Q: What does r2SCAN give for GaS [Pnnm]?
A: The shear modulus is 22 GPa and the Young's modulus is 55 GPa.

Task: estimate the strained cells' stresses (r²SCAN+rVV10) result for Ta$_{3}$Bi$_{2}$Te$_{5}$ [I$\bar{4}$3m, no. 217] (temperature: 600, bands: hse06, carriers: holes, doping: 19).
Answer: longitudinal modulus, as AMSET was given it 194 GPa

Task: estimate the LDA result for the InNiSc (30$\bar{3}$2) surface [P$\bar{6}$2m, no. 189] (no spin).
Answer: surface energy 1.53 J/m2

Task: estimate the r2SCAN result for MgAl2SiAs4 [Pmn21].
Answer: net moment 0.00 μB/atom

Task: estimate the r2SCAN result for the ZrHfMgN$_{3}$ (10$\bar{1}$) surface [C2/m, no. 12].
Answer: work function 2.10 eV

Task: estimate the r2SCAN result for BeThAs$_{2}$ [P2$_{1}$/c, no. 14].
Answer: volume 21.6 Å³/atom

Q: What does PBEsol give for In$_{3}$SeS$_{3}$ [R3m, no. 160]?
A: The density is 5.40 g/cm³, the energy above competing phases is 25 meV/atom and the states at Fermi level is 0.14 per eV per atom.

Q: What does r²SCAN+rVV10 give for SnMgAs$_{2}$ [P$\bar{4}$m2, no. 115]?
A: The highest zone-centre line's slope with pressure is 8.07 cm⁻¹ per GPa, the highest zone-centre line's Grüneisen parameter is 1.47, the highest Raman-active line's slope with pressure is 8.07 cm⁻¹ per GPa, the least Grüneisen parameter of a zone-centre line above 50 cm⁻¹ is -2.38, the bulk modulus under hydrostatic pressure is 56 GPa and the highest vibration at Γ, without the longitudinal shift is 304 cm⁻¹.

Task: estimate the HSE06, on the structure from r²SCAN+rVV10 result for SbS$_{2}$ [C2/m, no. 12].
Answer: electronic permittivity in HSE06 9.99

Q: What does r2SCAN give for the Ga$_{2}$ZnCo$_{4}$Fe$_{4}$Ti (001) surface [I$\bar{4}$m2, no. 119]?
A: The surface energy is 2.02 J/m2.

Task: estimate the Eliashberg theory (on r²SCAN's linear response, with PBEsol's spin-orbit correction) result for KCu2Au3 [P6/mmm] (spin-orbit: if heavy).
Answer: superconducting temperature by isotropic Eliashberg theory 0.0 K, superconducting temperature by anisotropic Eliashberg theory in r2SCAN, with any correction for spin-orbit coupling 0.0 K, electron-phonon coupling λ 0.28, logarithmic mean energy of the phonons that couple in r2SCAN, with any correction for spin-orbit coupling 9.5 meV, Sommerfeld coefficient γ in r2SCAN, with any correction for spin-orbit coupling 4.81 mJ/(mol K²) and product of λ and the phonons' mean square energy in r2SCAN, with any correction for spin-orbit coupling 35 meV²

Q: What does optB86b-vdW give for Rb$_{3}$O [P6$_{3}$/mcm, no. 193]?
A: The energy of formation is -0.82 eV/atom.

Task: estimate the Boltzmann transport at a constant relaxation time (r²SCAN's bands fitted to HSE06's, with spin-orbit coupling) result for Ga$_{2}$TlNaTe$_{4}$ [P4/mcc, no. 124] (temperature: 600, bands: hse06, doping: 21).
Answer: Seebeck coefficient with 10²¹ electrons per cm³ at 600 K from the bands alone -46 μV/K, conductivity mass with 10²¹ electrons per cm³ at 600 K 0.61 mₑ, complexity factor with 10²¹ electrons per cm³ at 600 K 1.4, peak power factor with electrons at 600 K for 10 fs 17.3 μW/(cm K²), peak power factor with electrons at 600 K for 10 fs along the best axis 26.2 μW/(cm K²) and ratio of the best axis's peak power factor with electrons at 600 K to the worst axis's at that doping 2.0

Q: What does r2SCAN give for the Re$_{2}$CrCa$_{2}$O$_{12}$ (110) surface [Pba2, no. 32] (no spin)?
A: The surface energy is 0.26 J/m2.

Q: What does r²SCAN+rVV10 with independent particles and HSE06's gap, at 589 nm give for Nb$_{3}$Al$_{5}$O$_{12}$ [P$\bar{3}$c1, no. 165]?
A: The birefringence at 589 nm, if that lies below the direct gap is 0.831 and the refractive index at 589 nm, if that lies below the direct gap is 2.59.

Task: estimate the HSE06 result for TeO$_{2}$ [Ima2, no. 46].
Answer: electronic permittivity 4.08, lowest optical vibration at Γ 44 cm⁻¹ and highest vibration at Γ, with the longitudinal shift 844 cm⁻¹
As measured, TeO2 (alpha, tetragonal paratellurite, P41212) has an electronic permittivity of 5.38 (single crystal, along c, 300 K, FT-IR reflectance).